Li2CrCl4 (C2/c): calculated and measured properties

Volume
- calculated, r2SCAN+U: 20.51 Å³/atom
- measured: 20.39 Å³/atom (diffraction)